As measured, Cu2ZnGeS4 (I-4) has a = 5.342, c = 10.51 Å (X-ray diffraction). We ran BEEF-vdW on kesterite Cu2ZnGeS4 (I-4) and found that its a-axis length is 5.406 Å and its c is 10.699 Å.